At the r²SCAN+rVV10 level, Mo(110) with 25% of its top-layer atoms replaced by Ge (remark: the added element's arrangement is assumed) shows a work function of 4.5 eV.

According to r²SCAN+rVV10, one layer of pseudomorphic Au on W(110) (remark: the added element's arrangement is assumed) has a work function of 5.0 eV.

According to r²SCAN+rVV10//rev-vdW-DF2, the (111) surface plane of orthorhombic HfSi (hafnium monosilicide) in Pnma (outer planes as cut: Hf/Si/Hf/Hf at depths of 0.0/0.1/0.4/0.7 Å, axes: 6.9 × 3.8 × 5.2 Å) (remark: not checked against measurements) has a work function of 4.0 eV.

At the r²SCAN+rVV10//rev-vdW-DF2 level, the (110) surface plane of cubic Al3Sc (scandium trialuminide) in Pm-3m (outer planes as cut: Al2/AlSc/Al2/AlSc at depths of 0.0/1.4/2.9/4.3 Å) (remark: not checked against measurements) shows a work function of 4.2 eV.

At the RPBE level, Ir(111) with 25% of its top-layer atoms replaced by Cr (remark: the added element's arrangement is assumed) shows a work function of 5.2 eV.

At the r²SCAN+rVV10//rev-vdW-DF2 level, the (110) surface plane of orthorhombic Ni2Si (dinickel silicide) in Pnma (outer planes as cut: Ni/Ni/Si/Si at depths of 0.0/0.4/0.5/0.7 Å, axes: 5.0 × 3.7 × 7.0 Å) (remark: not checked against measurements) shows a work function of 4.9 eV. When Ni2Si (Pnma) is measured, the work function is 4.94 eV.

At the RPBE on r²SCAN+rVV10 geometries level, O/TiN(111) (1 ML in bulk-continuation N sites, 1/3 of the O present as OH) (remark: an idealized termination) shows a work function of 3.4 eV.

According to r²SCAN+rVV10//rev-vdW-DF2, the (10-13) surface plane of hexagonal VSi2 (vanadium disilicide) in P6_222 (outer planes as cut: V/Si2/Si/V2 at depths of 0.0/0.3/0.6/0.9 Å) (remark: not checked against measurements) has a work function of 4.5 eV. Experimentally, VSi2 (P6222) has a work function of 3.2 eV (298 K).

At the r²SCAN+rVV10//rev-vdW-DF2 level, the (103) surface plane of tetragonal VAl3 (vanadium trialuminide) in I4/mmm (outer planes as cut: V/Al/Al/Al at depths of 0.0/0.6/1.1/1.7 Å, axes: 3.8 × 3.8 × 8.3 Å) (remark: not checked against measurements) shows a work function of 3.7 eV.

According to LDA on rescaled PBEsol geometries, the (3 2 -1) facet of MoSi2 (molybdenum disilicide) (C11b structure, unreconstructed, vicinal to (110), lowest-energy edge termination in PBEsol at midway chemical potentials, whose least coordinated atom is Si with 5 neighbours, stoichiometric) (remark: not checked against measurements) has a work function of 4.5 eV.

At the RPBE//rev-vdW-DF2 level, the (210) surface of Mo3Al in Pm-3n (outer planes as cut: Mo/Al/Mo/AlMo4 at depths of 0.0/0.6/1.1/1.7 Å) (remark: not checked against measurements) shows a work function of 3.8 eV.

At the LDA on rescaled PBEsol geometries level, the (30-31) surface plane of hexagonal Ru (ruthenium metal) in P6_3/mmc (non-reconstructed, misoriented from (10-10), terraces capped by a narrowly spaced plane pair, second most energetically favorable edge termination at the PBEsol level, its lowest-coordination site being Ru with 6 nearest neighbors) (remark: not checked against measurements) shows a work function of 4.8 eV. Measurements on Ru (hcp, P63/mmc) find a work function of 4.8 eV (polycrystal).

At the RPBE//rev-vdW-DF2 level, the (111) surface plane of tetragonal CuAl2 (copper dialuminide) in I4/mcm (outer planes as cut: Al/Al2/Al/Cu2 at depths of 0.0/0.6/1.2/1.4 Å, axes: 6.0 × 6.0 × 4.9 Å) (remark: not checked against measurements) shows a work function of 4.1 eV.

At the RPBE on rescaled PBEsol geometries level, the (331) surface plane of cubic Al (aluminum) in Fm-3m (non-reconstructed, misoriented from the (111) plane) (remark: not checked against measurements) shows a work function of 4.0 eV. Experimentally, Al (Fm-3m) has a work function of 4.25 eV (approximate value).

According to r²SCAN+rVV10//rev-vdW-DF2, the (10-11) surface plane of hexagonal Pd2Si (palladium silicide) in P-62m (outer planes as cut: PdSi/Si/Pd/Pd at depths of 0.0/0.5/0.7/1.2 Å) (remark: not checked against measurements) has a work function of 4.8 eV. Measurements on Pd2Si (P-62m) find a work function of 5.1 eV.

At the LDA on rescaled PBEsol geometries level, the (553) surface of CoSi2 (fluorite structure, unreconstructed, terrace ending in a whole Si-Co-Si layer, vicinal to (111), third lowest-energy edge termination in PBEsol at midway chemical potentials, whose least coordinated atom is Co with 4 neighbours, with 1 fewer Si atom per period than the crystal and its terraces would have) (remark: not checked against measurements) shows a work function of 5.0 eV.

At the RPBE//rev-vdW-DF2 level, a trigonal Ni2Al3(10-12) slab in P-3m1 (outer planes as cut: AlNi/Al/AlNi/AlNi at depths of 0.0/0.7/1.5/2.0 Å, axes: 4.0 × 4.0 × 4.9 Å) (remark: not checked against measurements) shows a work function of 3.5 eV.

According to RPBE//rev-vdW-DF2, an orthorhombic Rh2Si(001) slab in Pnma (outer planes as cut: Si/Rh/Rh/Si at depths of 0.0/0.3/1.3/1.6 Å, axes: 5.5 × 3.9 × 7.4 Å) (remark: not checked against measurements) has a work function of 4.5 eV.

At the rev-vdW-DF2 level, the (110) surface plane of orthorhombic IrSi (iridium monosilicide) in Pnma (outer planes as cut: Si/Si/Ir2/Si at depths of 0.0/0.4/0.9/1.4 Å, axes: 5.6 × 3.3 × 6.3 Å) (remark: not checked against measurements) shows a work function of 4.8 eV. In the lab, IrSi (Pnma) shows a work function of 5.08 eV (photoemission in UHV).

According to r²SCAN+rVV10, N/Co(0001) at 0.25 ML coverage (remark: the added element's arrangement is assumed) has a work function of 5.6 eV.

According to r²SCAN+rVV10//rev-vdW-DF2, the (111) surface plane of cubic Rh (rhodium metal) in Fm-3m (remark: not checked against measurements) has a work function of 5.2 eV. In experiments on it, the work function is 5.4 eV (fcc, (111) face).

At the RPBE level, Cu(111) with 25% of its top-layer atoms replaced by Si (remark: the added element's arrangement is assumed) shows a work function of 4.6 eV.

At the optB88-vdW//rev-vdW-DF2 level, the (001) surface of ZrAl3 in I4/mmm (outer planes as cut: Al2/Zr/Al/Al2 at depths of 0.0/2.1/2.2/4.3 Å, axes: 4.0 × 4.0 × 17.3 Å) (remark: not checked against measurements) shows a work function of 4.4 eV. Measurements on ZrAl3 (phase not stated) find a work function of 3.31 eV (1400 K, approximate).

According to r²SCAN+rVV10//rev-vdW-DF2, a monoclinic CuAl(001) slab in C2/m (outer planes as cut: Al/Cu/Cu/Al2Cu at depths of 0.0/1.2/1.3/2.6 Å, axes: 12.1 × 4.1 × 6.9 Å) (remark: not checked against measurements) has a work function of 4.5 eV.